Simulation summary

* ordered WS0.75Se1.25 in Cm, under uniaxial strain of +1.5% in the [010] direction: PBE+D3(BJ) strain energy Es 2.554 meV/atom, uniaxial normal stress (compression negative) 2.971 GPa
* zinc-blende CdS in F-43m, -3% uniaxial strain along [001]: GGA-PBEsol theoretical density 4.859 g/cm3, average nearest-neighbour interatomic distance 2.523 Å, distance from cadmium to the closest atom in its first coordination shell 2.523 Å, maximum distance from Cd to its first-shell neighbors 2.523 Å, mean ε_trans 1.290 %; vs experimental value: unstrained CdS (cubic, F-43m): density 4.82 g/cm³
* CsCl-type YZn, (111) plane strained biaxially by +2%: GGA-PBE volume 23.7 Å3/atom; vs experimental value: unstrained YZn (Pm-3m): volume 22.90 Å³/atom (diffraction)
* PtSn4 in Ccce: AM05 volume 23.3 Å3/atom; vs experimental value: volume 23.39 Å³/atom (diffraction)
* Zr3Se2S4 in P-1, (001) plane strained biaxially by -0.5%: r²SCAN+D3(BJ) lattice parameter a 6.387 Å, cell length b 6.388 Å, lattice parameter c 7.012 Å, theoretical density 4.382 g/cm3, average nearest-neighbour interatomic distance 2.584 Å, distance from selenium to the closest atom in its first coordination shell 2.683 Å
* 2H-WSe2 in P63/mmc, -4.5% uniaxial strain along [0001], other dimensions held: PBE+D3(BJ) (remark: without LO-TO splitting) maximum zone-center phonon frequency (no LO-TO splitting) 311 cm⁻¹; vs experimental value: unstrained WSe2 (P63/mmc): highest zone-centre phonon 310 cm⁻¹ (resonant Raman scattering)
* Ga2NAs in Pm: PW91 density of states within about 0.4 eV of the Fermi energy 0.091 states/eV per atom
* Ti2CrPt in Fm-3m, lattice parameters set to Ti2MoPt values: LDA (VWN) (remark: doubtful) density of states within about 0.2 eV of the Fermi energy 0.379 states/eV per atom
* YP in Fm-3m: GGA-PBEsol density of states within about 0.2 eV of the Fermi energy 0.114 states/eV per atom, GH 61.97 GPa, Young's modulus E in the Hill approximation 151.7 GPa, C11 220.8 GPa, C12 27.08 GPa, C44 45.59 GPa
* Pb3HfSn2O9 in P4/mmm: SevenNet-l3i5 (machine-learned potential) formation energy from the elements -1.76 eV per atom
* wurtzite MgTe in P63mc: GGA-PBE calculated minimum direct energy gap 2.364 eV; vs experimental value: band gap 3.49 eV (β, wurtzite, direct)
* HfZrTiN3 in P3m1: GGA-PBE formation energy from the elements -1.73 eV per atom
* ordered Cs0.5K0.5HF2 in I422, (001) plane strained biaxially by +1.6%: HSE06@PBE calculated minimum direct energy gap 8.646 eV
* Mn3FeGe4 in R3: GGA-PBE formation energy from the elements -0.12 eV per atom
* α-BiB3O6: mBJ average electron effective mass 1.25 m_0
* ordered InP0.5As0.5 in P3m1: GGA-PBEsol (remark: without LO-TO splitting) maximum zone-center phonon frequency (no LO-TO splitting) 301 cm⁻¹
* V3MoO6 in R3, (0001) plane strained biaxially by +2.4%: r2SCAN meta-GGA volume 10.4 Å3/atom
* InGe in F-43m, under an applied pressure of 4 GPa: GGA-PBEsol density of states within about 0.2 eV of the Fermi energy 0.605 states/eV per atom, mean Fermi speed 7.621 10⁵ m/s, C11 57.96 GPa, C12 68.16 GPa, C44 -7.77 GPa
* ordered In0.5Ga0.25Al0.25Sb in Pmm2: r²SCAN0 calculated band-gap energy 1.41 eV
* ordered BaHf0.5Ti0.5O3 in Fm-3m: GGA-PBE static dielectric constant ε0 118.7; vs experimental value: BaHf0.5Ti0.5O3 (alloy, Pm-3m): static permittivity 90 (film, approximate, after 700 °C anneal, on TiN)
* CaC2-type LuC2: GGA-PBEsol (remark: without LO-TO splitting) maximum zone-center phonon frequency (no LO-TO splitting) 1627 cm⁻¹
* RuPbS4 in Cmmm: SCAN density of states within about 0.2 eV of the Fermi energy 0.839 states/eV per atom
* layered LiCoO2 in R-3m, (11-20) plane strained biaxially by -1.5%, remaining dimensions unchanged: BLYP (remark: doubtful) hole effective mass mh* harmonically averaged over directions 3.810 m_0
* ordered TiGe0.5Si1.5 in C222: r2SCAN meta-GGA (remark: doubtful: the average over energy may be far from the value at the Fermi level itself, and can even change the other way) density of states within about 0.4 eV of the Fermi energy 0.333 states/eV per atom